Calculated properties

Be2GeO4 (space group Pnma, No. 62), (011) surface plane | DFT (r2SCAN) | ionization potential: 7.45 eV
zinc silicon arsenide (ZnSiAs2) (space group P-42c, No. 112) | r2SCAN+rVV10 | ρ_calc: 4.76 g cm⁻³ | ΔE vs. competing phases: 24 meV atom⁻¹ | E_coh per atom: 3.40 eV per atom [measured: ZnSiAs2 (chalcopyrite, I-42d): density = 4.7 g/cm³]
yttrium zirconium nitride Y2ZrN3 (space group P-3m1, No. 164), spin-orbit: if heavy | phonons alone in r2SCAN, at 300 K | phonon-limited electrical resistivity at 300 K (r2SCAN, including any spin-orbit correction): 21.12 uOhm cm | electron mean free path λ at 300 K (r2SCAN, with any SOC correction): 9.0 nm
cadmium beryllium telluride CdBe3Te4 (space group I-42m, No. 121) | hybrid DFT (HSE06) | calculated E_g^dir: 2.75 eV | calculated band gap with SOC: 2.43 eV | ρ_calc: 5.37 g cm⁻³ | ΔE vs. competing phases: 46 meV atom⁻¹
rhombohedral Lu6MoO12 (space group R-3), temperature: 300 | DFT (r2SCAN) | c-axis κ_lat at 300 K from first-principles Boltzmann transport (r²SCAN): 3.63 W/mK
molybdenum silicide Mo2Si (space group P6222, No. 180) | DFT-PBEsol | ρ_calc: 8.55 g cm⁻³ | ΔE vs. competing phases: 57 meV atom⁻¹ | density of states at the Fermi level: 0.61 per eV per atom
delafossite cuprous chromite, temperature: 300 | DFT (r2SCAN) (remark: without scattering by spins) | r2SCAN Boltzmann-transport lattice thermal conductivity κ_l along the best-conducting direction at 300 K: 80.26 W/mK | isotopically pure average lattice thermal conductivity at 300 K (r2SCAN, BTE): 68.99 W/mK | a-axis lattice thermal conductivity at 300 K (r2SCAN, phonon BTE): 60.08 W/mK | r2SCAN lattice thermal conductivity κ_L in the b direction at 300 K from the phonon Boltzmann equation: 60.08 W/mK | c-axis κ_lat at 300 K from first-principles Boltzmann transport (r²SCAN): 80.26 W/mK [measured: thermal conductivity = 5.5 W/(m K) (polycrystal, 300 K)]
ScMg2AsSe2 (space group P3m1, No. 156) | r2SCAN+rVV10 | mean atomic volume: 20.6 Å³/atom
gallium aluminum oxide GaAlO3 (space group R-3, No. 148), temperature: 300 | DFT (r2SCAN) | c-axis κ_lat at 300 K from first-principles Boltzmann transport (r²SCAN): 17.59 W/mK
WBi4O8Te (space group Ima2, No. 46), (100) surface plane | DFT (r2SCAN) | ionization potential: 5.42 eV
Cs2ScH2P2O6Cl (space group P-3, No. 147) | DFT (r2SCAN) | ρ_calc: 3.24 g cm⁻³ | E_coh per atom: 4.83 eV per atom
erbium hafnium sulfide Er2HfS5 (space group C2/m, No. 12) | DFT (r2SCAN) | formation enthalpy: -2.15 eV per atom
intermetallic Ba2CaBi2 (space group Pnma, No. 62) | r2SCAN+rVV10 | ρ_calc: 5.69 g cm⁻³ | ΔE vs. competing phases: 7 meV atom⁻¹ | E_coh per atom: 3.50 eV per atom
ordered K1.5Na1.5ScIn2O6 (space group C2/m, No. 12) | hybrid DFT (HSE06) | calculated VBM–CBM gap: 4.19 eV
BiGeSbO5 (space group Cc, No. 9) | Meep, on r2SCAN+rVV10 with the gap of HSE06 | polarization extinction ratio (PER) of the wire grid at 193 nm: 37.1 dB | pass-axis transmittance of the wire grid at 193 nm: 21 %
erbium molybdenum oxide Er2Mo2O7 (space group P1, No. 1) | r2SCAN+U | mean atomic volume: 12.3 Å³/atom
VRu3C (space group Pm-3m) | DFT (r2SCAN) | shear modulus: 165 GPa | Young's modulus E: 412 GPa
Sc2SbSe (space group Pmmn, No. 59) | DFT (r2SCAN) | current spin polarization (I_maj − I_min)/(I_maj + I_min): 0.00 % | lowest intraband plasma frequency over all polarization directions: 2.79 eV | largest plasma energy ħω_p along any direction: 3.97 eV | product of bulk resistivity and electron mean free path: 21.8 10⁻¹⁶ Ω m² | best-axis resistivity scaling figure of merit ρ_0 × λ: 14.7 10⁻¹⁶ Ω m² | highest ρλ among the transport axes: 30.5 10⁻¹⁶ Ω m²
PbIn3Ni4Zr2Hf2Li3 (space group Cm, No. 8), temperature: 300, bands: hse06, carriers: electrons, doping: 19 | perturbation theory (r2SCAN) | high-frequency dielectric constant ε_∞ used in the AMSET calculation: 22.0
Y5SnS4 (space group I4/m) | r2SCAN+rVV10 | calculated VBM–CBM gap: 0.00 eV
NbCoB4 (space group Cmmm) | DFT-PBEsol | calculated VBM–CBM gap: 0.00 eV
intermetallic Nb5GaSn2 (space group I4/mcm, No. 140) | r2SCAN+rVV10 | net magnetization: 0.00 μ_B/atom
Bi2S3 (space group C2/m) | hybrid DFT (HSE06) | assured electron DOS mass m_de calculated with the HSE06 hybrid functional: 0.82 m_0 | smallest HSE06 direct gap between the first and second conduction bands near the band edge (up to 5 eV): 0.58 eV | average in-plane electron effective mass (HSE06): 0.27 m_0
lithium copper vanadium sulfide LiCu5V2S8 (space group P-42m, No. 111), temperature: 300 | Boltzmann equation in PET-MAD, on a structure that the potential relaxed and DFT didn't | MLIP-BTE fraction of phonon thermal conductivity arising from intermode tunneling at 300 K: 1.38 % | proportion of heat-carrying phonon scattering due to 4-phonon interactions at 300 K (Peierls-Boltzmann equation, machine-learning force field): 10.4 % | phonon mean free path at 50% cumulative lattice thermal conductivity at 300 K (BTE, machine-learning potential): 124.6 nm | MLIP lattice thermal conductivity in the a direction at 300 K from the phonon BTE: 8.98 W/mK | b-axis lattice thermal conductivity at 300 K (machine-learned interatomic potential, phonon BTE): 8.98 W/mK | c-axis phonon thermal conductivity κ_ph at T = 300 K (Boltzmann transport equation, MLFF): 2.79 W/mK
NaRuO3 (space group Cmcm) | DFT (r2SCAN) | formation enthalpy: -1.37 eV per atom
ordered AgCdGa0.75Al0.25Te1.5Se1.5 (space group P2, No. 3) | Meep, on r2SCAN with the gap of HSE06 | polarization extinction ratio (PER) of the wire grid at 248 nm: 57.4 dB
yttrium(III) telluride (Y2Te3) (space group Pnma, No. 62), nonmagnetic calculation | vdW-DF3-opt2 | formation enthalpy: -1.45 eV per atom
nickel aluminum germanide NiAlGe (space group F-43m, No. 216) | DFT (r2SCAN) | ρ_calc: 6.02 g cm⁻³ | ΔE vs. competing phases: 27 meV atom⁻¹ | E_coh per atom: 4.46 eV per atom | density of states at the Fermi level: 0.33 per eV per atom
ScCu2KB2S6 (space group P-3, No. 147) | hybrid DFT (HSE06) | calculated E_g^dir: 2.77 eV
hafnium germanate (HfGeO4) (space group I41/amd, No. 141) | DFT (r2SCAN) | formation enthalpy: -2.81 eV per atom
CoAu2AlO4 (space group P2/m) | DFT (r2SCAN) | formation enthalpy: -1.51 eV per atom
ScMnPt2 (space group P4/mmm), (101) surface | DFT (r2SCAN) | surface energy per unit area: 1.78 J m⁻²